How well do first-principles methods describe CoSe (P63/mmc)?

Lattice constant a
- calculated, PBE: 3.606 Å
- calculated, PBEsol: 3.551 Å
- calculated, r²SCAN: 3.526 Å
- expt.: 3.62 Å (NiAs type, 298 K)
- expt.: 3.59 Å (NiAs type)
- expt.: 3.61 Å (NiAs type, composition may deviate from nominal)
- expt.: 3.63 Å (NiAs type)

Volume
- calculated, r²SCAN+rVV10: 14.27 Å³/atom
- calculated, PBE: 14.64 Å³/atom
- calculated, revPBE: 14.92 Å³/atom
- calculated, vdW-DF-C09: 14.62 Å³/atom
- calculated, SevenNet-0 (machine-learned potential): 14.51 Å³/atom
- calculated, PET-OMAD-S (machine-learned potential): 13.9 Å³/atom
- calculated, BLYP: 15.74 Å³/atom
- calculated, SevenNet-l3i5 (machine-learned potential): 14.59 Å³/atom
- calculated, optB88-vdW: 14.71 Å³/atom
- calculated, LDA: 13.62 Å³/atom
- calculated, PBEsol: 13.93 Å³/atom
- calculated, LAK: 15.38 Å³/atom
- calculated, r²SCAN: 14.39 Å³/atom
- calculated, HSE06: 14.28 Å³/atom
- expt.: 15.12 Å³/atom (diffraction)

Density
- calculated, PBE: 7.821 g/cm³
- calculated, LDA: 8.46 g/cm³
- calculated, r²SCAN: 7.958 g/cm³
- calculated, PBEsol: 8.218 g/cm³
- expt.: 7.65 g/cm³ (hexagonal, 298 K)
- expt.: 7.56 g/cm³ (freboldite, X-ray density)